DFT results

hybrid DFT (HSE06) predicts that CdSbP (P3m1) (remark: doubtful: it includes the strain energy of another functional's geometry) has an E_f of 0.16 eV per atom.
DFT (LDA) gives Nb4MoN5 (P-6m2) an E_f of -1.41 eV per atom.
MACE-MPA-0 (machine-learned potential) gives Pb2NbO4 (I4/mmm) an E_f of -1.79 eV per atom.
DFT-PBEsol predicts that AlGa3P2Sb2 (Cmm2) has an E_f of -0.21 eV per atom.
DFT-PBEsol gives CdNiCoMn (F-43m) an E_f of 0.19 eV per atom.
GAM predicts that GaZn2Y3 (P4/mmm) has an E_f of -0.38 eV per atom.
optB86b-vdW gives AlScBi2O6 (R-3) (remark: doubtful: it includes the strain energy of another functional's geometry) an E_f of -2.46 eV per atom.
rev-vdW-DF2 predicts that Zr5CN4 (P-6m2) (remark: doubtful: it includes the strain energy of another functional's geometry) has an E_f of -1.32 eV per atom.
Experiment gives CH2N4 (P1) a formation enthalpy of 236 kJ/mol (quoted from the NIST WebBook). HSE06+D3(BJ) predicts that CH2N4 (P1) has an E_f of 0.15 eV per atom.
revTPSS gives SnPtGe (F-43m) an E_f of -0.36 eV per atom.
DFT (LDA) gives Al2Ir (Pmmm) an E_f of -0.62 eV per atom.
TM gives RuLaP (P63/mmc) an E_f of -0.92 eV per atom.
DFT-PBEsol gives Hg3BeSe2Te2 (Cmm2) an E_f of -0.23 eV per atom.
SOGGA11 gives Al2Ag2La (I4/mmm) an E_f of -0.40 eV per atom.
DFT-PBEsol predicts that Cd4GeS5 (I4/mmm) has an E_f of -0.51 eV per atom.
rev-vdW-DF2 gives BSe (Fm-3m) an E_f of 0.88 eV per atom.
r2SCAN+SOC predicts that IrNbHfTi (F-43m) has an E_f of -0.53 eV per atom.
rVV10 gives Pt2HfS3Se3 (Cm) an E_f of -0.71 eV per atom.
SCAN predicts that Ti10CdIn (C2/m) (remark: doubtful: it includes the strain energy of another functional's geometry) has an E_f of -0.09 eV per atom.
BEEF-vdW predicts that ZnCdSe2 (P4/mmm) has an E_f of -0.41 eV per atom.
rSCAN gives AgGa3 (P4/mmm) (remark: doubtful: it includes the strain energy of another functional's geometry) an E_f of 0.11 eV per atom.
DFT (r2SCAN) predicts that Ag2CuTaTe4 (P-42m) has an E_f of -0.30 eV per atom.
DFT-PBEsol gives wurtzite BeTe (P63mc) an E_f of -0.34 eV per atom.
PET-OMat-S (machine-learned potential) predicts that CsRb2TeH (P4/mmm) has an E_f of -0.66 eV per atom.